Task: estimate the HSE result for C8H6CrS4 (space group P-1, #2) (remark: doubtful: it includes the strain energy of another functional's geometry).
Answer: heat of formation 0.34 eV atom⁻¹

Q: What does GGA-PBEsol give for TiNbW2Ru4Co8 (space group I4mm, #107)?
A: The heat of formation is -0.14 eV atom⁻¹.

Q: What does optB88-vdW give for CaTiH4 (space group R-3m)?
A: The heat of formation is -0.51 eV atom⁻¹.

Q: What does PET-OMat-S (machine-learned potential) give for Y4CoRh5Sn4 (space group Pm, #6)?
A: The heat of formation is -0.74 eV atom⁻¹.

Task: estimate the r²SCAN result for KBa2O6I (space group R-3, #148).
Answer: heat of formation -2.03 eV atom⁻¹

Q: What does SCAN+rVV10 give for LaZnSi (space group P-6m2, #187)?
A: The heat of formation is -0.71 eV atom⁻¹.

Q: What does MS-B86bl give for Zr2Se3 (space group R-3, #148) (remark: doubtful: it includes the strain energy of another functional's geometry)?
A: The heat of formation is -1.35 eV atom⁻¹.

Q: What does vdW-DF-cx give for TlNiRhCl6 (space group P-31m, #162) (remark: doubtful: it includes the strain energy of another functional's geometry)?
A: The heat of formation is -0.96 eV atom⁻¹.

Task: estimate the RPA@r²SCAN result for Pd2NiSiGe2 (space group P-4m2, #115).
Answer: heat of formation -0.22 eV atom⁻¹

Q: What does GGA-PBEsol give for KLiSeO4 (space group Imm2, #44) (ordered, space group Imm2) (remark: doubtful: a missing or small moment may come from starting with too little spin, or none)?
A: The heat of formation is -1.20 eV atom⁻¹.

Q: What does TPSS give for In2SnSe3 (space group P21/m) (remark: doubtful: it includes the strain energy of another functional's geometry)?
A: The heat of formation is -0.45 eV atom⁻¹.

Q: What does LDA give for Ca2FeO3Br (space group P4/nmm, #129) (remark: not the ground state; doubtful: it includes the strain energy of another functional's geometry)?
A: The heat of formation is -2.49 eV atom⁻¹.

Task: estimate the RPA@r²SCAN result for Cr3C2 (space group P4/mbm) (remark: doubtful: it includes the strain energy of another functional's geometry).
Answer: heat of formation 0.16 eV atom⁻¹
In the lab, Cr3C2 (Pnma) shows a formation enthalpy of -21.008 kcal/mol (298 K).

Q: What does r²SCAN give for Li8SnSiO8 (space group Amm2, #38)?
A: The heat of formation is -2.32 eV atom⁻¹.

Q: What does PET-OMat-S (machine-learned potential) give for MgCoFe2B (space group P4/mmm, #123)?
A: The heat of formation is -0.01 eV atom⁻¹.

Task: estimate the r²SCAN result for Lu4AsP3 (space group Pm-3m, #221).
Answer: heat of formation -1.78 eV atom⁻¹

Q: What does r²SCAN+D3(BJ) give for BaBi2O4 (space group R-3m, #166)?
A: The heat of formation is -1.81 eV atom⁻¹.

Q: What does PET-OMAD-S (machine-learned potential) give for Cs3Nb2S11 (space group C2/c, #15)?
A: The heat of formation is -0.92 eV atom⁻¹.

Task: estimate the SCAN+rVV10 result for Zn2In2S2Se3 (space group P-3m1).
Answer: heat of formation -0.61 eV atom⁻¹

Task: estimate the BLYP result for TaIrGe (space group P-42m) (remark: doubtful: it includes the strain energy of another functional's geometry).
Answer: heat of formation -0.34 eV atom⁻¹

Q: What does HSE give for Ba2HfNbSe6 (space group P4/mmm, #123) (remark: doubtful: it includes the strain energy of another functional's geometry)?
A: The heat of formation is -1.55 eV atom⁻¹.

Task: estimate the GGA-PBEsol result for MgCd3Zn2Te6 (space group Cm, #8).
Answer: heat of formation -0.44 eV atom⁻¹

Q: What does r²SCAN give for Cu2ZnSnS4 (space group Ama2, #40)?
A: The heat of formation is -0.49 eV atom⁻¹.
Experimentally, Cu2ZnSnS4 (I-4) has a formation enthalpy of -467.6 kJ/mol.

Task: estimate the SCAN+rVV10 result for Pd3Se2 (space group R32, #155).
Answer: heat of formation -0.31 eV atom⁻¹

Task: estimate the GGA-PBEsol result for SrMnSb2 (space group P4/nmm, #129).
Answer: heat of formation -0.49 eV atom⁻¹

Task: estimate the r²SCAN result for CdZn3PbO6 (space group R3m).
Answer: heat of formation -1.29 eV atom⁻¹

Q: What does PET-MAD-S 1.6 (machine-learned potential) give for Cs2SI2Br4 (space group I4/mmm, #139)?
A: The heat of formation is -1.03 eV atom⁻¹.

Task: estimate the BEEF-vdW result for La12AlSn3 (space group P4/mmm, #123).
Answer: heat of formation -0.40 eV atom⁻¹

Task: estimate the r²SCAN result for CaIrIn2 (space group Cmcm, #63).
Answer: heat of formation -0.56 eV atom⁻¹

Q: What does r²SCAN give for PbZrF6 (space group Cmme, #67)?
A: The heat of formation is -3.55 eV atom⁻¹.

Task: estimate the MACE-MPA-0 (machine-learned potential) result for Rh2CuAl4 (space group R-3m, #166).
Answer: heat of formation -0.70 eV atom⁻¹

Task: estimate the HSE result for WTaSe4 (space group Cmm2, #35) (remark: doubtful: it includes the strain energy of another functional's geometry).
Answer: heat of formation -0.76 eV atom⁻¹